wurtzite indium(III) arsenide (P63mc, #186) | GFN1-xTB (tight binding) | bulk elastic modulus 53 GPa; vs measured: InAs (F-43m): bulk modulus = 58 GPa
MgSc4CdAl2 (R-3m) | DFT (LDA) | bulk elastic modulus 79 GPa